DFT results

Sn2F3I (Cmcm, No. 63) / PBEsol+D3 / mean atomic volume: 22 Å^3/atom [experiment: volume 22.97 Å³/atom (diffraction)]